First-principles data

At the PBE level, Ga4Al2SbPAs4 [C2] shows a hole mass (harmonic mean over directions) of 0.137 m_e.

According to PBE, the (001) perovskite CdSnO3 surface (11.0 Å film) has an ionization energy of 6.57 eV.

According to PBEsol, mercury zinc selenide (HgZn2Se3) [Imm2, No. 44] has a lattice constant a of 4.078 Å, a lattice constant b of 12.28 Å, a lattice constant c of 5.826 Å, a density of 6.472 g/cm³, a mean distance to the nearest neighbour of 2.472 Å and a shortest distance between two atoms of 2.433 Å.

At the PBE level, a thin film exposing the (001) face of nickel indium antimonide (Ni3In2Sb2) (about 10 Å thick (on the ordered crystal's own axes), with Pd for the outermost Ni) (remark: doubtful) shows a density of states within about 0.2 eV of the Fermi level of 0.563 states/eV per atom.

At the PBEsol level, the (100) Ga2InPAs2 surface [I-4m2, No. 119] (6.1 Å film) shows a surface energy of 0.71 J/m².

According to PBEsol, ordered Hf0.5Ti0.5N [P4/mmm, No. 123] has a lattice constant a of 3.096 Å and a lattice constant c of 4.368 Å.

According to PBE, a P-for-S substitution (P(S)) (next to 3 Hg and 1 Zn) in HgZn5S3Se3 [P3m1, No. 156] (1 in 9) has a substitution energy of 1.40 eV.

At the LDA level, an In-for-Ag substitution (In(Ag)) in γ-CuTi-type TiAg (25% In) shows a density of states within about 0.4 eV of the Fermi level of 0.677 states/eV per atom.

At the PBEsol level, LaB6 [Pm-3m] shows a density of states within about 0.2 eV of the Fermi level of 0.127 states/eV per atom.

At the PBEsol level, a neutral Al vacancy defect (Vac(Al)) (site 3 of 3) in D023 ZrAl3 (40-atom cell, Al-rich) shows a formation energy of 1.94 eV.

At the LDA level, the (110) Cd surface [I4/mmm, No. 139] (13.6 Å film) shows a work function of 4.23 eV. In experiments on Cd (phase not stated), the work function is 4.08 eV (average of widely scattered measurements).

At the mBJ level, a neutral Te vacancy (site 2 of 2) in Cd3Se2Te [P3m1] (36-atom cell) shows a calculated widest gap near the Fermi level of 1.558 eV and a calculated gap between filled and empty levels of 1.558 eV.

According to HSE06@PBE, a freestanding sheet of Bi2Sb2Se3Te3 [C2/m, No. 12] (2 layers) has a calculated band gap of 0.60 eV.

According to PBE, the (100) WGeSi surface [I4mm, No. 107] (4.9 Å film) has a density of states within about 0.2 eV of the Fermi level of 0.461 states/eV per atom.

At the PBE+D3(BJ) level, Sb2STe2 [R3m, No. 160] shows a lattice constant a of 4.144 Å, a lattice constant c of 28.68 Å, a density of 6.198 g/cm³, a mean distance to the nearest neighbour of 2.899 Å and a mean spacing of the layers of 9.559 Å.

According to HSE06@PBE, the (110) surface of β-Y2Si2O7 [C2/m] (5.4 Å film) has a calculated band gap of 5.36 eV.

At the PET-OMat-S+D3(BJ) (machine-learned potential) level, ordered SnS1.4Se0.6 [P3m1, No. 156] shows a shear modulus (Hill average) of 19.98 GPa, a Young's modulus (Hill average) of 50.68 GPa, an elastic constant C11 of 122.8 GPa, an elastic constant C12 of 34.23 GPa, an elastic constant C13 of 15.02 GPa and an elastic constant C33 of 31.09 GPa.

At the PBEsol level, ordered ZnS0.8Te0.2 [I-4m2, No. 119] shows a calculated smallest direct gap of 0.973 eV.

According to LAK, the Y-Lu-Zn compound YLuZn17 [R3m, No. 160] (remark: doubtful: it includes the strain energy of another functional's geometry) has a formation energy of -0.22 eV per atom.

At the r2SCAN level, a neutral Fe vacancy defect (Vac(Fe)) in tetragonal Fe2B (24-atom cell) shows a mean outward shift of the defect site's first shell of neighbours of -0.028 Å and a largest shift of a host atom of 0.117 Å.

According to r2SCAN+rVV10, a neutral C vacancy defect (Vac(C)) in CaCN2 [R-3m, No. 166] (52-atom cell, from the pure elements) (remark: doubtful: it includes the strain energy of another functional's geometry) has a formation energy of 3.44 eV.

At the HSE06@PBE level, a freestanding sheet of r-BN [R3m, No. 160] (3 layers) shows a calculated smallest direct gap of 5.804 eV. In experiments on BN (hexagonal (h-BN), P63/mmc), the smallest direct gap is 6.4 eV (film, 300 K, photocurrent spectroscopy).

According to PBEsol, a Ga-for-Ge substitution (Ga(Ge)) in ordered Ge0.125Si0.875 [R3, No. 146] (1 in 4) has a lattice constant a of 9.428 Å, a lattice constant c of 5.727 Å, a mean distance from the doped site to its 4 nearest neighbours of 2.442 Å and a change in volume per atom of 0.000 %.

At the AM05 level, the (110) surface of B2 LuAu [Pm-3m] (10.0 Å film) (remark: doubtful: it includes the strain energy of another functional's geometry) shows a surface energy of 1.37 J/m².